DFT (r2SCAN) predicts that NaAgYInI6 in R3 (+2% biaxial strain in the (0001) plane) has a cell volume per atom of 40.6 A^3/atom.
DFT-PBEsol predicts that ZnLiRbSe2 in I-4m2 has a calculated band gap Eg of 1.86 eV.
PET-OMat-S (machine-learned potential) gives TaKAs2 in I-42d a lowest zone-center optical phonon frequency (negative if imaginary) of 28.82 cm⁻¹.
evGW0@r2SCAN predicts that ordered Sn0.5Si0.5O2 in Cmmm has a calculated direct band gap of 4.871 eV.
DFT (r2SCAN) gives Zr4BN3 in Pm-3m a cell volume per atom of 12.6 A^3/atom.
PET-OMAD-S (machine-learned potential) predicts that HfIrAuIn in F-43m has a lowest zone-center optical phonon frequency (negative if imaginary) of 60.89 cm⁻¹.
WC gives ordered In0.6Al0.4P0.6As0.4 in Imm2 (+1% (001) biaxial strain) a strain-induced change in total energy of 1.408 meV per atom and an average in-plane normal stress (+ tensile, − compressive) of 0.898 GPa.
G0W0+BSE gives SnZrO4 in P-421m ((2+2) SL) a refractive index at λ = 589 nm from the Bethe–Salpeter equation of 2.080.
SevenNet-0 (machine-learned potential) gives ordered Na0.5Li0.5AuF4 in C2/m a cell volume per atom of 15.1 A^3/atom.
DFT (r2SCAN) gives LaNaSeS in C2/m an average distance between Se and its 6 nearest neighbours of 3.037 Å and an average distance between S and its 6 nearest neighbours of 2.971 Å.
rVV10 predicts that cinnabar (HgS) in P3221 has a cell volume per atom of 25.1 A^3/atom. In the lab, HgS (P3221) shows a volume of 23.55 Å³/atom (diffraction).
hybrid DFT (HSE06) predicts that CdSc2O4 in R3m has a calculated band gap Eg of 3.73 eV.
PET-OMat-S (machine-learned potential) gives Pt2NiB3 in C2/m a transverse elastic wave velocity in the polycrystal of 2.152 km s⁻¹ and a Debye temperature from elastic wave velocities of 325.5 K.
DFT (r2SCAN) predicts that Ni2Co2Mn in C2/m (remark: doubtful) has a Debye temperature from elastic wave velocities of 420.3 K.
PET-OMat-S (machine-learned potential) predicts that Ag2BaGeSSe3 in P1 (ε_[100] = -2%, uniaxial) has a cell volume per atom of 27.0 A^3/atom.
G0W0+BSE gives RbC2N2Br in C2/m ((001) plane strained biaxially by -2.25%, remaining dimensions unchanged) a binding energy Eb of the lowest-energy direct exciton of 3.020 eV, an energy of the lowest optically active exciton of 6.267 eV and a refractive index at λ = 589 nm from the Bethe–Salpeter equation of 1.577.
WC gives Al2RhCu in P4/mmm (remark: doubtful: it includes the strain energy of another functional's geometry) a formation energy referenced to the Pm-3m phases of RhAl and CuAl of -23.56 meV per atom.
DFT (LDA) predicts that tin sesquisulfide (Sn2S3) in C2/m has a cell volume per atom of 21.6 A^3/atom. Measurements on Sn2S3 (Pnma) find a volume of 23.34 Å³/atom (diffraction).
DFT (r2SCAN) gives ordered CsNaCdTe1.5Se0.5 in C2 a mean distance between the sodium site and the 8 closest atoms of 3.141 Å.
DFT (r2SCAN) gives CoVTa2 in Immm (remark: doubtful) a density of states within about 0.4 eV of the Fermi energy of 0.715 states/eV per atom, a spin polarization near the Fermi level of 54.37 %, a highest zone-center phonon frequency of the computed cell of 279.7 cm⁻¹ and a maximum local spin moment of 1.314 μB.
DFT (r2SCAN) gives Pt2WS6 in C2/m (remark: doubtful: it includes the strain energy of another functional's geometry) a ΔEf of -0.39 eV per atom.
DFT (r2SCAN) predicts that BaSr2CaTa2O9 in P-3m1 has a mass density of 6.677 g/cc, an average distance from each atom to its closest neighbor of 2.168 Å, a cell length a of 5.865 Å, a unit-cell parameter c of 7.167 Å, an average distance between Ba and its 12 nearest neighbours of 2.921 Å and an average distance between Sr and its 12 nearest neighbours of 2.939 Å.
DFT (r2SCAN) gives lanthanum orthoantimonate (LaSbO4) in Cmmm a cell volume per atom of 14.9 A^3/atom.
r2SCAN+rVV10 gives Pd3TeS2Se3 in P3m1 a density of states within about 0.2 eV of the Fermi energy of 0.415 states/eV per atom.